First-principles data

Calculations on a (001)-oriented film of Sc2SnO5 (ca. 10 Å thick, in the ordered crystal's own setting, outermost O sites occupied by Se) with HSE yield a theoretical band gap E_g of 0.8 eV.

With PBE+D3(BJ), we obtain for cubic InP [F-43m, #216] a theoretical band gap E_g of 0.7 eV. Experimentally, it has a band gap of 1.35 eV (sphalerite, at Γ).

With non-SCC DFTB+LJ (tight binding), we obtain for a 2D sheet of BN [Fmm2, #42] (2 monolayers) a theoretical band gap E_g of 3.8 eV. As measured, BN (hexagonal, P63/mmc) has a band gap of 5.9 eV (monolayer, 298 K, approximate value).

Calculations on AgCrS2 [R3m, #160] with GGA-PBE yield a theoretical band gap E_g of 0.7 eV.

With GGA-PBE, we obtain for ordered Mg0.2Zn0.8S [R3m, #160] a theoretical band gap E_g of 2.1 eV.

Calculations on the (11-20) surface of GaAlNAs [P3m1] (5.3 Å film) with GGA-PBEsol yield a theoretical band gap E_g of 0.8 eV.

With rVV10, we obtain for the (0001) omega-phase Zr surface (8.3 Å thick layer) a theoretical band gap E_g of 0.0 eV. As measured, bulk Zr (ω, P6/mmm) has a band gap of 0 eV (a metal, no gap).

Calculations on In2GeSiO7 [Cm, #8] with GW (G₀W₀@PBE) yield a theoretical band gap E_g of 4.4 eV.

With r2SCAN+rVV10, we obtain for the (100) rutile-type SiO2 surface (10.5 Å thick layer) a theoretical band gap E_g of 5.5 eV. When bulk SiO2 (P42/mnm) is measured, the optical gap is 8.75 eV (single crystal, 290 K, optical absorption threshold).

Calculations on BiSb3Se5S [Pm, #6] with PBEsol0 yield a theoretical band gap E_g of 1.0 eV.

Calculations on a sheet of MoO3-II [P21/m] (2 layers) with HSE06@PBE yield a theoretical band gap E_g of 3.3 eV. In the lab, bulk MoO3 (orthorhombic alpha-MoO3, Pnma) shows a band gap of 3.2 eV.

With r2SCAN+rVV10, we obtain for a 2D sheet of 1T-PtSe2 (3 monolayers) a theoretical band gap E_g of 0.0 eV. Experimentally, PtSe2 (1T monolayer, P-3m1) has a band gap of 2.0 eV (monolayer, film, 77 K, scanning tunnelling spectroscopy).